Calculations on Cu2NiIn (space group P4/mmm, no. 123) with hybrid DFT (HSE06) (remark: without LO-TO splitting) yield a highest phonon wavenumber at q = 0 (without LO–TO splitting) of 218 cm^-1. As measured, BaO (Fm-3m) has a highest zone-centre phonon of 146 cm⁻¹ (infrared TO mode). With DFT (r2SCAN), we obtain for rocksalt barium oxide (space group Fm-3m, no. 225) (remark: without LO-TO splitting) a highest phonon wavenumber at q = 0 (without LO–TO splitting) of 104 cm^-1. With DFT (r2SCAN), we obtain for Al4AsSbBi2 (space group P2/m) (at 1 GPa) (remark: without LO-TO splitting) a highest phonon wavenumber at q = 0 (without LO–TO splitting) of 280 cm^-1. As measured, unstrained AgAlO2 (3-layer polytype, R-3m) has a highest zone-centre phonon of 711 cm⁻¹ (powder, Raman). Calculations on AgAlO2 (space group Pna21) (-1.2% biaxial strain in the (001) plane) with DFT (PBEsol) (remark: without LO-TO splitting) yield a highest phonon wavenumber at q = 0 (without LO–TO splitting) of 847 cm^-1. Experiment gives unstrained ZnMoO4 (P2/c) a highest zone-centre phonon of 878 cm⁻¹ (powder, FT-Raman). Calculations on ZnMoO4 (space group P2/c) (+3% uniaxial strain along [001]) with LC-ωPBE (remark: without LO-TO splitting) yield a highest phonon wavenumber at q = 0 (without LO–TO splitting) of 965 cm^-1. Calculations on BeZn3Se3Te (space group Pmm2) with DFT (PBEsol) (remark: without LO-TO splitting) yield a highest phonon wavenumber at q = 0 (without LO–TO splitting) of 485 cm^-1. Measurements on unstrained GaSe (hexagonal layered (beta), P63/mmc) find a highest zone-centre phonon of 306.4 cm⁻¹ (single crystal, Raman scattering). With PET-OMat-S+D3(BJ) (machine-learned potential), we obtain for 2H β-gallium selenide (uniaxial ε_[1-100] = +1.5%, ε⊥ = 0) (remark: without LO-TO splitting) a highest phonon wavenumber at q = 0 (without LO–TO splitting) of 296 cm^-1. Calculations on InCdF3 (space group Pm-3m, no. 221) with DFT (PBEsol) (remark: without LO-TO splitting) yield a highest phonon wavenumber at q = 0 (without LO–TO splitting) of 427 cm^-1. Calculations on ZnNb2B6 (space group P6/mmm, no. 191) with PET-OMat-S (machine-learned potential) (remark: without LO-TO splitting) yield a highest phonon wavenumber at q = 0 (without LO–TO splitting) of 868 cm^-1. With DFT (r2SCAN), we obtain for Hf4PbGe (space group I422, no. 97) (remark: without LO-TO splitting) a highest phonon wavenumber at q = 0 (without LO–TO splitting) of 240 cm^-1. In the lab, unstrained CdTe (F-43m) shows a highest zone-centre phonon of 141 cm⁻¹ (Raman scattering). With DFT (r2SCAN), we obtain for cadmium telluride (-0.8% [110] uniaxial strain) (remark: without LO-TO splitting) a highest phonon wavenumber at q = 0 (without LO–TO splitting) of 137 cm^-1. With MACE-MPA-0 (machine-learned potential), we obtain for Cs2SrMgBr6 (space group Fm-3m, no. 225) (remark: without LO-TO splitting) a highest phonon wavenumber at q = 0 (without LO–TO splitting) of 193 cm^-1. With PET-MAD-S 1.6 (machine-learned potential), we obtain for ordered MoAs0.5P0.5 (space group Pmn2_1, no. 31) (remark: without LO-TO splitting) a highest phonon wavenumber at q = 0 (without LO–TO splitting) of 385 cm^-1. With DFT (PBEsol), we obtain for Ga2Al3P2Bi3 (space group R3m) (remark: without LO-TO splitting) a highest phonon wavenumber at q = 0 (without LO–TO splitting) of 340 cm^-1. Calculations on InGa3AsSb3 (space group P3m1) with DFT (r2SCAN) (remark: without LO-TO splitting) yield a highest phonon wavenumber at q = 0 (without LO–TO splitting) of 246 cm^-1. With hybrid DFT (HSE06), we obtain for Mg3Au3Ge (space group R-3m) (remark: without LO-TO splitting) a highest phonon wavenumber at q = 0 (without LO–TO splitting) of 283 cm^-1.